Relaxed structures from a DFT study of Ga on C's site in Si2CN4 (Aea2)

They can include metastable forms and reference structures, such as a clean host or a free molecule. Learned potentials proposed many of the starting structures, and made any amorphous part.

A periodic cell (23 C, 1 Ga, 96 N and 48 Si atoms, charge +2, atomic moments summing to 0.7 μB), relaxed in r2SCAN:
168
Lattice="0 -13.9259 0 0 0 -14.5487 10.9346 -6.963 -7.2743" pbc="T T T"
N 10.276 -17.421 -21.094
Si 10.409 -16.863 -19.456
Si 7.633 -18.119 -19.405
N 10.793 -15.193 -19.362
Si 8.726 -9.844 -19.439
N 8.488 -8.18 -19.368
C 8.21 -7.008 -19.268
N 7.942 -5.838 -19.134
N 8.894 -17.169 -18.68
N 7.47 -10.708 -18.656
N 10.207 -10.259 -18.642
Si 8.727 -16.736 -17.013
Si 7.659 -11.082 -16.984
Si 10.386 -9.77 -16.992
Si 4.921 -9.739 -16.979
Si 5.983 -4.117 -16.979
N 10.771 -8.131 -16.868
N 8.36 -15.098 -16.824
C 8.193 -13.905 -16.801
N 8.027 -12.711 -16.728
N 5.205 -8.106 -16.66
C 5.394 -6.915 -16.693
N 5.563 -5.721 -16.653
N 7.498 -17.676 -16.234
N 10.233 -17.078 -16.238
N 2.671 -15.111 -16.205
N 6.147 -10.7 -16.239
N 3.419 -10.201 -16.228
N 8.88 -10.113 -16.233
N 4.767 -3.105 -16.249
Si 7.676 -18.046 -14.557
Si 4.965 -16.704 -14.578
Si 10.389 -16.697 -14.562
Si 0.647 -11.374 -14.555
Si 6.001 -11.064 -14.566
Si 3.271 -9.834 -14.559
Si 8.726 -9.758 -14.554
Si 2.285 -4.239 -14.604
N 5.269 -15.075 -14.288
N 10.752 -15.071 -14.311
Ga 1.668 -14.752 -14.289
C 5.44 -13.88 -14.329
N 0.876 -13.062 -14.264
N 5.564 -12.683 -14.309
N 2.795 -8.227 -14.316
N 8.342 -8.137 -14.283
C 2.656 -7.039 -14.314
C 8.184 -6.941 -14.313
N 8.022 -5.746 -14.28
N 2.489 -5.842 -14.245
N 3.431 -3.209 -13.853
N 0.462 -2.182 -13.881
N 6.155 -17.663 -13.815
N 8.882 -17.07 -13.8
N 2.105 -10.832 -13.764
N 7.515 -10.749 -13.817
N 4.794 -10.083 -13.813
N 10.244 -10.11 -13.806
N 0.764 -3.758 -13.774
N 2.78 -14.973 -12.518
Si 3.262 -2.756 -12.196
Si 8.734 -16.744 -12.114
Si 7.644 -11.107 -12.141
Si 2.242 -11.037 -12.063
Si 10.396 -9.782 -12.126
Si 4.948 -9.683 -12.145
Si 5.963 -4.064 -12.138
C 2.779 -13.823 -12.02
C 0.074 -7.046 -12.044
N 0.304 -5.852 -11.988
Si 0.553 -4.194 -12.044
C 8.188 -13.926 -11.863
N 5.329 -8.057 -11.904
C 5.401 -6.854 -11.903
N 8.408 -15.111 -11.813
N 7.964 -12.739 -11.847
N 10.817 -8.177 -11.796
N 5.456 -5.648 -11.847
N 2.712 -12.685 -11.693
N 7.483 -17.701 -11.383
N 10.237 -17.175 -11.374
N 4.764 -16.938 -11.406
N 0.71 -10.771 -11.356
N 6.137 -10.679 -11.399
N 8.867 -10.138 -11.398
N 3.428 -10.022 -11.375
N 2.042 -3.638 -11.366
Si 7.624 -18.131 -9.721
Si 10.427 -16.895 -9.69
Si 4.95 -16.659 -9.698
Si 0.535 -11.087 -9.67
Si 5.933 -11.047 -9.733
Si 8.691 -9.844 -9.722
Si 3.256 -9.668 -9.69
Si 2.229 -4.034 -9.683
C 0.011 -13.904 -9.503
C 5.414 -13.846 -9.476
N 5.453 -12.643 -9.486
C 2.751 -6.854 -9.486
N 7.884 -5.874 -9.512
N 2.635 -5.656 -9.514
N 10.866 -15.284 -9.373
N 5.354 -15.05 -9.412
N 0.203 -12.719 -9.375
N 2.866 -8.052 -9.414
C 8.186 -7.039 -9.448
N 8.502 -8.205 -9.321
N 6.132 -17.68 -8.963
N 8.907 -17.255 -8.962
N 7.46 -10.794 -8.971
N 2.054 -10.672 -8.962
N 10.195 -10.364 -9.011
N 4.777 -10.027 -8.963
N 0.698 -3.729 -8.954
N 3.428 -3.054 -8.948
Si 10.252 -10.101 -7.368
Si 8.784 -16.901 -7.289
Si 7.545 -11.269 -7.315
Si 2.215 -11.019 -7.285
Si 4.938 -9.716 -7.278
Si 0.545 -4.097 -7.276
Si 5.955 -4.109 -7.277
Si 3.271 -2.712 -7.263
C 8.204 -14.08 -7.096
N 7.847 -12.922 -7.117
C 0.021 -6.92 -7.053
N 8.573 -15.228 -7.032
N 2.909 -15.02 -6.984
C 2.768 -13.823 -7.025
N 2.635 -12.626 -7.003
N 5.408 -8.127 -6.955
C 5.455 -6.922 -7.027
N 0.231 -5.732 -7.011
N 5.507 -5.718 -7.035
N 0.682 -10.703 -6.553
N 7.49 -17.753 -6.534
N 6.091 -10.779 -6.542
N 8.827 -10.372 -6.545
N 3.404 -10.014 -6.544
N 2.054 -3.693 -6.529
N 4.776 -3.099 -6.504
Si 0.539 -11.11 -4.896
Si 3.247 -9.673 -4.869
Si 2.227 -4.061 -4.861
Si 4.936 -16.665 -4.824
Si 5.95 -11.059 -4.848
N 0.263 -12.761 -4.655
C 0.059 -13.948 -4.625
C 5.462 -13.864 -4.556
N 2.851 -8.055 -4.577
C 2.793 -6.85 -4.608
N 2.748 -5.642 -4.569
N 5.362 -15.066 -4.511
N 5.558 -12.665 -4.518
N 6.123 -17.7 -4.107
N 2.044 -10.687 -4.139
N 4.759 -10.049 -4.114
N 0.677 -3.832 -4.131
N 3.369 -2.994 -4.071
Si 2.228 -11.121 -2.503
Si 0.543 -4.296 -2.494
N 2.725 -12.799 -2.435
Si 3.219 -2.781 -2.374
C 0.088 -7.13 -2.191
N 0.265 -5.932 -2.214
C 2.728 -13.94 -2.123
N 0.714 -10.954 -1.694
N 2.038 -3.853 -1.701

A periodic cell (24 C, 96 N and 48 Si atoms), relaxed in r2SCAN:
168
Lattice="0 -13.9259 0 0 0 -14.5487 10.9346 -6.963 -7.2743" pbc="T T T"
N 10.738 -8.182 -21.559
N 10.248 -17.149 -21.076
Si 7.661 -18.082 -19.402
Si 10.401 -16.763 -19.407
Si 8.729 -9.803 -19.409
N 10.758 -15.129 -19.168
N 8.364 -8.172 -19.166
C 8.19 -6.98 -19.181
N 8.014 -5.788 -19.14
N 8.889 -17.126 -18.653
N 7.505 -10.754 -18.652
N 10.243 -10.157 -18.656
Si 8.732 -16.747 -16.982
Si 7.66 -11.108 -16.975
Si 4.93 -9.764 -16.971
Si 10.396 -9.78 -16.984
Si 5.995 -4.133 -16.976
N 8.364 -15.118 -16.738
C 8.19 -13.926 -16.747
N 8.017 -12.734 -16.697
N 5.294 -8.142 -16.682
N 10.748 -8.146 -16.745
C 5.458 -6.949 -16.724
N 5.623 -5.755 -16.702
N 7.51 -17.704 -16.226
N 10.245 -17.103 -16.229
N 6.148 -10.736 -16.227
N 3.414 -10.13 -16.229
N 8.885 -10.144 -16.229
N 4.779 -3.165 -16.227
Si 4.934 -16.73 -14.551
Si 10.396 -16.737 -14.553
Si 5.99 -11.095 -14.551
Si 3.258 -9.776 -14.552
Si 8.729 -9.783 -14.552
Si 2.209 -4.143 -14.551
Si 7.664 -18.067 -14.55
Si 0.545 -11.137 -14.549
N 5.321 -15.109 -14.281
N 10.741 -15.104 -14.296
C 5.459 -13.912 -14.315
N 0.219 -12.772 -14.281
N 5.598 -12.715 -14.288
N 2.864 -8.157 -14.281
N 8.361 -8.156 -14.294
C 2.738 -6.959 -14.313
C 8.192 -6.963 -14.319
N 2.613 -5.761 -14.283
N 8.023 -5.77 -14.284
C 0.01 -0.033 -14.313
N 6.15 -17.7 -13.803
N 8.886 -17.107 -13.799
N 2.052 -10.752 -13.797
N 7.508 -10.747 -13.803
N 4.777 -10.119 -13.806
N 10.244 -10.142 -13.801
N 0.689 -3.805 -13.8
N 3.417 -3.16 -13.806
Si 8.734 -16.752 -12.121
Si 2.212 -11.093 -12.118
Si 7.654 -11.112 -12.128
Si 4.935 -9.757 -12.133
Si 10.398 -9.79 -12.123
Si 0.539 -4.155 -12.122
Si 5.988 -4.126 -12.126
Si 3.263 -2.798 -12.13
N 2.875 -15.101 -11.873
C 2.743 -13.904 -11.88
C 8.186 -13.935 -11.885
N 7.986 -12.746 -11.866
N 5.323 -8.136 -11.872
C 0.01 -6.975 -11.896
C 5.455 -6.939 -11.89
N 8.383 -15.123 -11.844
N 2.612 -12.707 -11.825
N 10.749 -8.162 -11.843
N 0.198 -5.785 -11.839
N 5.586 -5.741 -11.848
N 7.508 -17.715 -11.378
N 10.246 -17.129 -11.378
N 0.692 -10.748 -11.373
N 6.145 -10.729 -11.378
N 8.886 -10.165 -11.376
N 3.419 -10.102 -11.38
N 2.049 -3.769 -11.377
N 4.781 -3.143 -11.377
Si 7.657 -18.084 -9.703
Si 10.402 -16.772 -9.701
Si 4.943 -16.717 -9.7
Si 0.54 -11.1 -9.696
Si 5.98 -11.086 -9.704
Si 8.729 -9.804 -9.7
Si 3.262 -9.745 -9.703
Si 2.209 -4.112 -9.698
C 0.003 -13.919 -9.471
C 5.456 -13.901 -9.463
C 8.187 -6.984 -9.468
C 2.743 -6.926 -9.458
N 5.355 -15.102 -9.422
N 10.769 -15.144 -9.43
N 0.191 -12.729 -9.415
N 5.556 -12.7 -9.441
N 8.372 -8.174 -9.434
N 2.878 -8.123 -9.436
N 8 -5.793 -9.443
N 2.608 -5.729 -9.418
N 6.148 -17.703 -8.953
N 8.89 -17.139 -8.951
N 7.503 -10.764 -8.954
N 2.051 -10.718 -8.953
N 10.243 -10.172 -8.952
N 4.78 -10.096 -8.954
N 0.69 -3.764 -8.952
N 3.42 -3.13 -8.954
Si 8.739 -16.771 -7.278
Si 2.209 -11.073 -7.278
Si 7.648 -11.127 -7.279
Si 4.937 -9.753 -7.273
Si 10.397 -9.814 -7.277
Si 0.54 -4.131 -7.277
Si 5.987 -4.126 -7.277
Si 3.268 -2.779 -7.275
N 2.887 -15.085 -6.996
N 8.405 -15.136 -7.015
C 8.185 -13.951 -7.046
C 2.744 -13.888 -7.036
N 7.964 -12.766 -7.017
N 2.602 -12.692 -7.013
N 5.329 -8.136 -6.99
C 0.002 -6.952 -7.047
C 5.457 -6.938 -7.027
N 0.197 -5.763 -7.013
N 5.584 -5.74 -7.001
N 7.506 -17.718 -6.529
N 0.69 -10.729 -6.531
N 6.143 -10.737 -6.527
N 8.886 -10.185 -6.53
N 3.418 -10.097 -6.528
N 2.051 -3.752 -6.53
N 4.783 -3.141 -6.527
Si 0.541 -11.111 -4.86
Si 2.212 -4.122 -4.857
Si 4.94 -16.724 -4.847
Si 5.983 -11.092 -4.85
Si 3.259 -9.755 -4.848
N 5.336 -15.106 -4.567
C 5.455 -13.907 -4.605
N 0.194 -12.745 -4.62
N 5.573 -12.708 -4.581
N 2.862 -8.139 -4.561
C 2.738 -6.941 -4.615
N 2.613 -5.743 -4.607
C 0.005 -0.01 -4.623
N 6.15 -17.707 -4.105
N 2.05 -10.739 -4.105
N 4.777 -10.108 -4.101
N 0.692 -3.788 -4.104
N 3.42 -3.149 -4.102
Si 2.207 -11.108 -2.433
Si 0.535 -4.163 -2.431
Si 3.26 -2.81 -2.421
C 2.738 -13.924 -2.184
N 2.609 -12.727 -2.185
C 0.007 -6.989 -2.199
N 0.178 -5.796 -2.184
N 2.868 -15.122 -2.122
N 0.688 -10.775 -1.677
N 2.046 -3.794 -1.681

A periodic cell (23 C, 1 Ga, 96 N and 48 Si atoms, charge -3), relaxed in r2SCAN:
168
Lattice="0 -13.9259 0 0 0 -14.5487 10.9346 -6.963 -7.2743" pbc="T T T"
N 10.736 -8 -21.498
N 10.22 -17.038 -21.077
Si 7.654 -18.07 -19.391
Si 10.378 -16.713 -19.394
Si 8.754 -9.751 -19.431
C 10.889 -13.888 -19.151
N 10.642 -15.066 -19.089
N 8.343 -8.15 -19.075
C 8.207 -6.957 -19.147
N 8.039 -5.762 -19.129
N 7.529 -10.74 -18.678
N 8.851 -17.086 -18.642
N 10.248 -10.139 -18.649
Si 8.714 -16.755 -16.965
Si 7.688 -11.106 -17.007
Si 4.973 -9.779 -17.025
Si 10.424 -9.794 -16.983
Si 5.958 -4.146 -16.966
N 5.544 -8.18 -16.923
N 8.098 -12.731 -16.75
C 5.561 -6.98 -16.822
N 8.338 -15.129 -16.665
C 8.213 -13.931 -16.741
N 10.835 -8.18 -16.689
N 5.613 -5.781 -16.682
N 6.171 -10.773 -16.255
N 3.455 -9.994 -16.257
N 7.493 -17.725 -16.224
N 10.232 -17.12 -16.222
N 8.903 -10.144 -16.236
N 4.767 -3.174 -16.218
Si 7.646 -18.097 -14.555
Si 4.933 -16.74 -14.552
Ga 1.15 -13.865 -14.645
Si 6 -11.123 -14.578
Si 8.743 -9.812 -14.559
Si 3.4 -9.48 -14.594
N 3.65 -7.785 -14.597
Si 2.172 -4.055 -14.556
Si 10.392 -16.786 -14.545
Si 0.754 -10.777 -14.48
C 3.078 -6.734 -14.429
N 10.756 -15.153 -14.263
N 5.428 -15.149 -14.256
C 10.931 -13.961 -14.305
C 5.519 -13.948 -14.315
N 5.652 -12.751 -14.29
N 8.375 -8.185 -14.272
C 8.203 -6.993 -14.322
N 8.037 -5.8 -14.311
N 2.54 -5.675 -14.218
N 6.133 -17.758 -13.798
N 8.874 -17.144 -13.796
N 7.533 -10.792 -13.83
N 10.26 -10.167 -13.812
N 4.818 -10.147 -13.826
N 0.658 -3.75 -13.822
N 3.414 -3.109 -13.794
N 1.228 -12.202 -13.714
N 2.038 -9.899 -13.714
Si 2.044 -11.246 -12.389
Si 7.673 -11.143 -12.151
Si 0.531 -4.113 -12.167
Si 8.726 -16.794 -12.116
Si 4.89 -9.876 -12.132
Si 10.407 -9.802 -12.13
Si 5.988 -4.217 -12.125
Si 3.273 -2.791 -12.112
N 8.33 -15.169 -11.857
C 8.2 -13.971 -11.907
N 8.073 -12.773 -11.901
N 10.757 -8.167 -11.888
C 5.464 -7.049 -11.877
N 5.651 -5.852 -11.876
N 0.179 -5.741 -11.86
N 3.01 -15.099 -11.791
N 5.285 -8.238 -11.813
C 2.787 -13.906 -11.695
N 2.596 -12.729 -11.535
N 7.509 -17.77 -11.377
N 10.243 -17.123 -11.368
N 6.159 -10.816 -11.4
N 0.662 -10.696 -11.381
N 3.398 -10.286 -11.437
N 8.888 -10.178 -11.401
N 2.041 -3.766 -11.382
N 4.779 -3.251 -11.369
Si 3.239 -9.894 -9.799
Si 7.679 -18.1 -9.691
Si 4.931 -16.804 -9.702
Si 10.411 -16.738 -9.689
Si 6.005 -11.155 -9.721
Si 0.52 -11.114 -9.745
Si 8.735 -9.8 -9.72
Si 2.201 -4.201 -9.729
C 2.723 -7.04 -9.552
N 10.704 -15.084 -9.47
C 5.484 -13.984 -9.467
C 10.912 -13.895 -9.473
N 0.095 -12.738 -9.455
N 2.883 -8.234 -9.539
N 8.267 -8.182 -9.546
C 8.181 -6.985 -9.486
N 2.567 -5.838 -9.502
C 0.001 -0.013 -9.477
N 5.289 -15.174 -9.432
N 5.689 -12.797 -9.439
N 8.068 -5.786 -9.391
N 8.877 -17.103 -8.961
N 2.018 -10.782 -8.952
N 7.513 -10.768 -8.973
N 4.753 -10.219 -8.985
N 10.232 -10.109 -8.964
N 0.694 -3.83 -8.956
N 6.156 -17.752 -8.943
N 3.423 -3.253 -8.95
Si 8.721 -16.74 -7.282
Si 2.187 -11.132 -7.286
Si 7.704 -11.083 -7.289
Si 4.917 -9.827 -7.319
Si 10.437 -9.561 -7.277
Si 0.546 -4.174 -7.276
Si 5.997 -4.171 -7.263
Si 3.262 -2.861 -7.282
N 2.888 -15.153 -7.062
N 8.253 -15.121 -7.074
C 2.724 -13.958 -7.066
C 8.169 -13.917 -7.071
N 5.274 -8.184 -7.103
C 5.455 -6.993 -7.076
N 2.562 -12.764 -7.019
N 8.073 -12.716 -7.014
N 0.169 -5.804 -7.011
N 5.628 -5.801 -6.996
N 6.159 -10.757 -6.562
N 7.504 -17.715 -6.522
N 0.681 -10.774 -6.514
N 3.412 -10.17 -6.543
N 8.89 -10.098 -6.549
N 2.049 -3.81 -6.512
N 4.767 -3.214 -6.522
Si 6.019 -11.118 -4.885
Si 3.265 -9.802 -4.859
Si 4.918 -16.744 -4.844
Si 0.556 -11.114 -4.821
Si 2.221 -4.124 -4.814
N 5.389 -15.136 -4.677
C 5.517 -13.939 -4.659
N 0.171 -12.745 -4.577
N 5.694 -12.749 -4.619
N 2.948 -8.146 -4.644
C 2.778 -6.952 -4.628
N 2.619 -5.756 -4.565
C 0.01 -0.013 -4.613
N 6.128 -17.731 -4.098
N 2.044 -10.713 -4.076
N 4.788 -10.175 -4.142
N 0.687 -3.794 -4.102
N 3.405 -3.114 -4.085
Si 2.268 -11.129 -2.367
Si 0.531 -4.098 -2.401
Si 3.242 -2.632 -2.387
N 2.745 -12.687 -2.195
N 0.175 -5.744 -2.156
N 3.032 -14.972 -2.122
C 2.474 -13.865 -1.679
N 0.712 -10.682 -1.656
N 2.047 -3.73 -1.686

A periodic cell (23 C, 1 Ga, 96 N and 48 Si atoms, charge -2, atomic moments summing to 0.6 μB), relaxed in r2SCAN:
168
Lattice="0 -13.9259 0 0 0 -14.5487 10.9346 -6.963 -7.2743" pbc="T T T"
N 10.272 -17.219 -21.094
N 9.796 -8.662 -20.851
Ga 10.669 -7.026 -20.502
Si 8.879 -9.675 -19.614
Si 7.64 -18.133 -19.378
Si 10.408 -16.819 -19.445
N 10.759 -15.186 -19.168
C 8.065 -7.025 -18.954
N 7.836 -5.832 -19.04
N 8.242 -8.207 -18.798
N 8.895 -17.172 -18.666
N 7.538 -10.667 -18.705
N 10.255 -10.256 -18.623
Si 7.691 -11.031 -17.058
Si 8.734 -16.716 -17.015
Si 10.412 -9.803 -17.002
Si 4.94 -9.73 -16.998
Si 5.984 -4.085 -16.97
N 8.373 -15.078 -16.808
C 8.208 -13.878 -16.822
N 8.04 -12.686 -16.774
N 10.835 -8.176 -16.73
N 5.264 -8.09 -16.715
C 5.439 -6.899 -16.732
N 5.603 -5.704 -16.681
N 6.178 -10.68 -16.257
N 7.504 -17.65 -16.228
N 10.243 -17.084 -16.245
N 3.43 -10.109 -16.249
N 8.911 -10.129 -16.218
N 4.77 -3.114 -16.217
Si 7.662 -18.031 -14.563
Si 10.392 -16.721 -14.571
N 0.224 -12.936 -14.598
Si 0.532 -11.335 -14.594
Si 6.01 -11.056 -14.591
Si 3.236 -9.788 -14.568
Si 8.745 -9.757 -14.562
Si 4.925 -16.698 -14.539
Si 2.214 -4.141 -14.549
N 5.301 -15.075 -14.257
N 10.758 -15.091 -14.304
C 5.471 -13.883 -14.334
C 10.931 -13.898 -14.305
N 5.651 -12.692 -14.35
N 2.867 -8.157 -14.291
N 8.379 -8.123 -14.294
C 2.773 -6.956 -14.344
C 8.202 -6.931 -14.336
N 2.695 -5.751 -14.341
N 8.024 -5.738 -14.315
N 6.154 -17.668 -13.803
N 8.885 -17.079 -13.805
N 2.051 -10.774 -13.823
N 7.516 -10.709 -13.812
N 4.777 -10.114 -13.832
N 10.248 -10.114 -13.781
N 0.711 -3.853 -13.794
N 3.42 -3.153 -13.788
Si 2.208 -11.118 -12.158
Si 4.917 -9.757 -12.16
Si 8.729 -16.736 -12.123
Si 7.655 -11.085 -12.14
Si 10.382 -9.758 -12.098
Si 0.555 -4.203 -12.109
Si 6 -4.12 -12.132
Si 3.266 -2.807 -12.109
C 10.91 -20.857 -11.881
N 8.318 -15.116 -11.866
C 2.78 -13.911 -11.862
C 8.16 -13.921 -11.909
N 7.993 -12.727 -11.898
N 5.291 -8.13 -11.888
C 0.059 -7.039 -11.903
C 5.447 -6.936 -11.921
N 5.601 -5.742 -11.895
N 2.913 -15.11 -11.822
N 2.684 -12.711 -11.824
N 10.716 -8.121 -11.834
N 0.314 -5.862 -11.846
N 7.519 -17.721 -11.381
N 10.245 -17.078 -11.382
N 0.699 -10.786 -11.382
N 6.139 -10.71 -11.41
N 8.879 -10.161 -11.352
N 3.408 -10.111 -11.401
N 2.076 -3.798 -11.359
N 4.794 -3.155 -11.368
Si 5.947 -11.119 -9.753
Si 7.668 -18.121 -9.706
Si 10.41 -16.761 -9.685
Si 4.955 -16.74 -9.689
Si 0.518 -11.126 -9.711
Si 3.244 -9.776 -9.724
Si 8.682 -9.846 -9.656
Si 2.217 -4.136 -9.682
N 5.41 -12.72 -9.624
C 5.389 -13.921 -9.532
C 10.897 -13.916 -9.459
C 2.731 -6.955 -9.45
C 8.107 -7.038 -9.467
N 7.961 -5.841 -9.487
C 0.007 -0.013 -9.477
N 5.354 -15.121 -9.397
N 10.681 -15.102 -9.44
N 0.121 -12.736 -9.388
N 2.846 -8.155 -9.44
N 8.203 -8.24 -9.423
N 2.617 -5.756 -9.393
N 8.896 -17.182 -8.954
N 7.471 -10.89 -8.979
N 2.037 -10.754 -8.967
N 4.766 -10.119 -8.981
N 6.159 -17.726 -8.947
N 10.215 -10.147 -8.914
N 0.705 -3.783 -8.929
N 3.436 -3.16 -8.94
Si 8.763 -16.877 -7.26
N 7.369 -13.105 -7.304
Si 7.53 -11.406 -7.311
Si 2.188 -11.082 -7.287
Si 4.929 -9.786 -7.299
Si 5.982 -4.16 -7.269
Si 0.539 -4.114 -7.256
Si 3.276 -2.793 -7.268
Si 10.211 -10.037 -7.174
C 7.907 -14.174 -7.142
C 5.416 -6.963 -7.051
N 2.901 -15.091 -7.016
C 2.732 -13.898 -7.034
N 2.56 -12.705 -6.992
N 5.315 -8.162 -7.017
N 5.493 -5.759 -7.03
N 0.17 -5.742 -6.968
N 8.41 -15.252 -6.942
N 6.097 -10.783 -6.553
N 3.397 -10.097 -6.558
N 7.507 -17.818 -6.521
N 8.87 -10.875 -6.471
N 0.673 -10.72 -6.543
N 2.054 -3.748 -6.505
N 4.793 -3.143 -6.522
Si 0.53 -11.072 -4.862
Si 3.266 -9.737 -4.88
Si 4.937 -16.679 -4.847
Si 6.035 -11.037 -4.849
Si 2.2 -4.093 -4.825
N 5.278 -15.049 -4.607
C 5.452 -13.852 -4.598
N 0.165 -12.704 -4.611
N 2.873 -8.107 -4.632
C 2.727 -6.912 -4.62
N 5.619 -12.663 -4.527
N 2.577 -5.717 -4.55
N 6.143 -17.646 -4.091
N 2.047 -10.698 -4.136
N 4.78 -10.07 -4.13
N 0.681 -3.743 -4.077
N 3.417 -3.115 -4.094
Si 2.212 -11.07 -2.457
Si 0.519 -4.121 -2.397
Si 3.246 -2.765 -2.412
N 2.668 -12.688 -2.292
C 2.74 -13.885 -2.217
N 0.169 -5.763 -2.156
N 2.848 -15.084 -2.114
N 0.722 -10.722 -1.7
N 2.047 -3.765 -1.675

A periodic cell (11 C, 1 Ga, 48 N and 24 Si atoms, charge +1, atomic moments summing to 1.4 μB), relaxed in r2SCAN with forces of up to 0.23 eV/Å left:
84
Lattice="10.9346 0 0 5.4673 -6.963 -7.2743 5.4673 6.963 -7.2743" pbc="T T T"
C 16.38 0.017 -14.32
N 19.274 -1.214 -12.008
N 13.806 -1.142 -11.856
C 19.142 -0.017 -11.946
N 19.011 1.18 -11.852
C 13.701 0.059 -11.841
N 13.61 1.263 -11.758
Si 7.692 -4.114 -9.719
Si 13.091 -4.087 -9.705
Si 10.393 -2.759 -9.709
Si 15.837 -2.809 -9.715
Si 16.989 2.744 -9.713
Si 11.459 2.889 -9.697
Si 8.703 4.167 -9.692
Si 14.294 4.169 -9.652
N 10.716 -1.116 -9.485
C 10.942 0.07 -9.468
N 16.029 -1.182 -9.373
C 16.389 -0.036 -9.443
N 16.743 1.111 -9.444
N 11.17 1.254 -9.393
N 17.129 -3.675 -8.973
N 10.231 3.848 -8.953
N 11.614 -3.713 -8.934
N 14.369 -3.279 -8.929
N 8.893 -3.152 -8.945
N 7.534 3.151 -8.936
N 12.957 3.364 -8.939
N 15.739 3.62 -8.914
N 16.307 -5.633 -7.606
Si 5.982 -4.081 -7.31
Si 11.447 -4.124 -7.266
Si 8.717 -2.834 -7.26
Si 14.189 -2.845 -7.265
Si 7.742 2.731 -7.276
Si 13.076 2.795 -7.306
Si 10.38 4.173 -7.267
C 13.598 -0.038 -7.162
N 13.402 1.149 -7.235
Si 15.907 3.83 -7.212
N 11.055 -5.75 -7.074
N 13.78 -1.224 -7.054
N 8.355 1.171 -7.084
C 8.302 -0.034 -7.048
N 10.783 5.783 -6.969
N 8.263 -1.237 -6.947
N 5.299 5.423 -6.66
N 7.504 -3.838 -6.521
N 12.973 -3.811 -6.519
N 10.234 -3.165 -6.501
N 15.713 -3.147 -6.506
N 6.191 2.868 -6.505
N 11.589 3.175 -6.53
N 14.363 3.605 -6.508
N 8.856 3.82 -6.526
Si 14.215 4.118 -4.873
Si 8.717 4.198 -4.859
Si 13.139 -4.164 -4.844
Si 7.678 -4.109 -4.821
Si 4.92 -2.807 -4.835
Si 10.422 -2.789 -4.835
Si 6.01 2.756 -4.79
Si 11.452 2.843 -4.847
N 10.887 -1.183 -4.59
C 10.974 0.021 -4.603
N 5.297 -1.193 -4.539
C 5.466 -0.005 -4.476
N 11.061 1.223 -4.528
N 5.645 1.18 -4.325
N 6.15 -3.769 -4.101
N 11.613 -3.812 -4.102
N 3.403 -3.167 -4.094
N 8.871 -3.048 -4.074
N 7.52 3.208 -4.094
N 12.977 3.194 -4.112
N 4.785 3.775 -4.1
N 10.236 3.826 -4.116
N 7.855 1.141 -2.26
C 2.696 0.02 -2.199
C 8.332 0.065 -2.17
N 2.593 1.22 -2.19
N 2.757 -1.188 -2.138
N 8.967 -1.004 -1.931
Ga 10.422 -0.345 -0.673

A periodic cell (11 C, 1 Ga, 48 N and 24 Si atoms, charge +2, atomic moments summing to 0.7 μB), relaxed in r2SCAN with forces of up to 0.31 eV/Å left:
84
Lattice="10.9346 0 0 5.4673 -6.963 -7.2743 5.4673 6.963 -7.2743" pbc="T T T"
C 16.377 0.076 -14.255
N 19.402 -1.088 -12.069
C 19.23 0.101 -11.961
N 13.8 -1.159 -11.877
C 13.643 0.037 -11.831
N 13.469 1.229 -11.766
N 19.082 1.291 -11.811
Si 7.704 -4.029 -9.756
Si 13.101 -4.162 -9.679
Si 15.868 -2.887 -9.688
Si 10.399 -2.739 -9.686
Si 16.929 2.733 -9.727
Si 11.373 2.883 -9.686
Si 14.136 4.148 -9.694
Si 8.67 4.23 -9.674
N 10.761 -1.107 -9.477
N 16.308 -1.281 -9.403
C 16.477 -0.088 -9.434
C 10.827 0.097 -9.445
N 16.659 1.107 -9.399
N 10.878 1.302 -9.356
N 17.118 -3.881 -8.966
N 12.905 3.188 -8.953
N 15.65 3.649 -8.988
N 10.202 3.958 -8.951
N 11.601 -3.726 -8.935
N 14.364 -3.253 -8.945
N 8.88 -3.113 -8.924
N 7.485 3.209 -8.948
Ga 6.792 6.257 -7.539
N 5.954 -6.038 -7.385
Si 6.063 -4.297 -7.284
Si 11.435 -4.07 -7.254
Si 14.233 -2.885 -7.277
Si 13.019 2.729 -7.3
Si 7.736 2.832 -7.294
Si 15.691 3.946 -7.347
Si 10.391 4.24 -7.253
Si 8.702 -2.781 -7.239
C 13.692 -0.066 -7.07
N 13.365 1.098 -7.072
N 11.02 -5.689 -6.99
N 14.037 -1.221 -7.018
N 8.304 -1.15 -6.998
C 8.12 0.033 -6.994
N 7.914 1.228 -6.923
N 10.775 5.839 -6.913
N 5.907 4.934 -6.571
N 7.516 -3.785 -6.491
N 12.955 -3.742 -6.509
N 15.708 -3.401 -6.508
N 10.229 -3.086 -6.505
N 11.543 3.174 -6.542
N 6.212 3.371 -6.491
N 14.265 3.68 -6.531
N 8.852 3.875 -6.528
Si 4.923 -2.813 -4.881
Si 11.441 2.848 -4.858
Si 14.191 4.217 -4.883
Si 7.641 -4.109 -4.807
Si 13.126 -4.08 -4.836
Si 10.385 -2.768 -4.82
N 5.362 -1.173 -4.787
C 5.458 0.026 -4.822
N 5.545 1.235 -4.838
Si 5.972 2.851 -4.777
Si 8.709 4.173 -4.821
C 10.983 0.026 -4.551
N 10.806 -1.167 -4.482
N 11.19 1.213 -4.535
N 6.11 -3.752 -4.08
N 11.587 -3.797 -4.101
N 8.848 -3.107 -4.096
N 3.366 -3.006 -4.089
N 7.491 3.193 -4.079
N 12.934 3.332 -4.117
N 4.736 3.799 -4.076
N 10.213 3.776 -4.094
N 2.782 1.26 -2.456
C 2.744 0.103 -2.233
N 7.901 1.144 -2.199
C 8.191 -0.021 -2.121
N 8.486 -1.19 -1.982
N 2.577 -1.087 -1.821
